DFT results

Pt3Co3Ti2 [#166] by r2SCAN meta-GGA (remark: doubtful) → theoretical energy gap 0.00 eV
TiTaW2 [Imm2] by DFT-LDA → theoretical energy gap 0.00 eV
NiCo8Fe2Mn (010) surface [#35], 5.2 Å thin film by DFT (PBEsol) → theoretical energy gap 0.00 eV
Mo2Ta5 (100) surface [#139], 8.1 Å thin film by r2SCAN meta-GGA → theoretical energy gap 0.00 eV
MoP [I41md], (110) surface, 4.5 Å film by r2SCAN meta-GGA → theoretical energy gap 0.00 eV [observed: bulk MoP (P-6m2): band gap = 0 eV (a metal, no gap)]
SnRu5Ti4 (110) surface [#123], 8.7 Å thin film by HSE06 hybrid DFT → theoretical energy gap 0.00 eV
Hg2Zn3S4Se [Cm], (010) surface, 7.9 Å film by r2SCAN meta-GGA → theoretical energy gap 1.83 eV
AlGa3Co4 (110) surface [#123], 8.0 Å thin film by HISS → theoretical energy gap 0.00 eV
Ni5Mg (100) surface [#65], 10.7 Å thin film by HSE06 hybrid DFT → theoretical energy gap 0.00 eV
CuAg4La5 (110) surface [#123], 5.2 Å thin film by DFT (PBEsol) → theoretical energy gap 0.00 eV
Sr2LuNbO6 [P21/c] by vdW-DF-cx → theoretical energy gap 3.21 eV
AlB2-type scandium diboride by HSE06 hybrid DFT → theoretical energy gap 0.00 eV [observed: band gap = 0 eV (a metal, no gap)]
BiAgF4 [#123] by HSE06 hybrid DFT → theoretical energy gap 3.95 eV
tantalum tetratelluride (TaTe4) [#124] by HSE06 hybrid DFT → theoretical energy gap 0.00 eV [observed: band gap = 0 eV (metallic, no gap)]
GaIn4N5 (100) surface [#44], 5.2 Å thin film by HSE06 hybrid DFT → theoretical energy gap 1.37 eV [observed: Ga0.2In0.8N (alloy, P63mc): band gap = 0.98 eV (film, 10 K, photoluminescence)]
FeMn2Hf3 [#123] by DFT (PBEsol) → theoretical energy gap 0.00 eV